zinc-blende AlAs [F-43m], at 4 GPa | PBEsol | volume: 21.8 Å³/atom; vs measured: AlAs (F-43m) at ambient pressure: volume 22.67 Å³/atom (diffraction)
TaW2Mo [F-43m] | r²SCAN | volume: 16.2 Å³/atom
WMoCAl [P3m1] | PBE | volume: 13.2 Å³/atom
zincblende zinc(II) selenide [F4̄3m], (001) biaxial strain, ε = -1.6% | Stillinger-Weber (force field) | volume: 22.4 Å³/atom; vs measured: unstrained ZnSe (F-43m): volume 22.55 Å³/atom (diffraction)
6H-SiC [P63mc] | PBEsol | volume: 10.3 Å³/atom; vs measured: volume 10.36 Å³/atom (6-layer polytype, diffraction)
Si2CSn [Fmm2] | r²SCAN | volume: 18.7 Å³/atom
hcp La [P63/mmc] | PET-MAD-S 1.6 (machine-learned potential) | volume: 36.7 Å³/atom; vs measured: La (Fm-3m): volume 37.13 Å³/atom (diffraction)
zincblende cadmium selenide, (111) biaxial strain, ε = +2.4% | Stillinger-Weber (force field) | volume: 28.6 Å³/atom; vs measured: unstrained CdSe (P63mc): volume 28.05 Å³/atom (diffraction)
antifluorite lithium selenide, (111) biaxial strain, ε = +2% | MS2 | volume: 18.3 Å³/atom; vs measured: unstrained Li2Se (Fm-3m): volume 18.05 Å³/atom (diffraction)
cubic Cd₃Pb [Pm3̄m] | MACE-MPA-0 (machine-learned potential) | volume: 25.6 Å³/atom
hieratite (potassium silicofluoride), P = 6 GPa | PET-OMAD-S (machine-learned potential) | volume: 12.3 Å³/atom; vs measured: K2SiF6 (Fm-3m) at ambient pressure: volume 14.95 Å³/atom (298 K, diffraction)
bcc metallic lithium, (111) biaxial strain, ε = -0.75% | LDA | volume: 18.3 Å³/atom; vs measured: unstrained Li (Im-3m): volume 21.05 Å³/atom (20 K, diffraction)
T2-MgAl₂C₂ | PBEsol | volume: 11.4 Å³/atom; vs measured: volume 11.49 Å³/atom (298 K, diffraction)
cubic niobium metal (Nb) [Im3̄m], -2% strain applied along the [110] axis | EAM (force field) | volume: 18.0 Å³/atom; vs measured: unstrained Nb (Im-3m): volume 18.07 Å³/atom (diffraction)
GaAl2P3 [Imm2] | GFN1-xTB (tight binding) | volume: 21.7 Å³/atom
fcc Ir [Fm-3m], at 10 GPa | rev-vdW-DF2 | volume: 14.0 Å³/atom; vs measured: Ir (Fm-3m) at ambient pressure: volume 14.15 Å³/atom (diffraction)
tetragonal HfTa₂C₃ [I4/mmm] | LDA | volume: 11.0 Å³/atom
cubic Ru₃Mo [Pm3̄m] | PBE | volume: 14.2 Å³/atom
tetragonal HfSnTe₄ [I4̄] | LDA | volume: 34.3 Å³/atom
CaF2-type platinum dialuminide | PET-OMAD-S (machine-learned potential) | volume: 17.1 Å³/atom; vs measured: volume 17.20 Å³/atom (diffraction)
cubic Zn₄Se₃S [P4̄3m] | AM05 | volume: 22.2 Å³/atom
CsCl-type YMg | PET-OMAD-S (machine-learned potential) | volume: 26.5 Å³/atom; vs measured: volume 27.65 Å³/atom (diffraction)
hexagonal beryllium fluoride (BeF₂) [P6₂22] | r²SCAN (remark: doubtful) | volume: 12.1 Å³/atom; vs measured: volume 12.43 Å³/atom (diffraction)
CsCl-type RhIn [Pm3̄m] | PET-OMAD-S (machine-learned potential) | volume: 16.2 Å³/atom; vs measured: volume 16.32 Å³/atom (diffraction)
TiW3Al2C2 [P3m1] | r²SCAN | volume: 13.2 Å³/atom
rhombohedral Y₂ScAlN₄ [R3̄m] | PET-OMat-S (machine-learned potential) | volume: 12.3 Å³/atom
rhombohedral WVN [R3m] | SevenNet-l3i5 (machine-learned potential) | volume: 11.4 Å³/atom
hexagonal LaCu₂ [P6/mmm] | PET-OMat-S (machine-learned potential) | volume: 20.7 Å³/atom; vs measured: volume 20.76 Å³/atom (diffraction)
tetragonal InBN₂ [P4̄m2] | PBEsol | volume: 9.9 Å³/atom
cubic boron arsenide [F4̄3m], (001) biaxial strain, ε = +2.25% | PBEsol | volume: 14.0 Å³/atom; vs measured: unstrained BAs (F-43m): volume 13.63 Å³/atom (diffraction)
cubic CsK₃H₄ [Pm3̄m] | PET-OMAD-S (machine-learned potential) | volume: 24.8 Å³/atom
TiRuNiAl [P4mm] | PBEsol | volume: 13.1 Å³/atom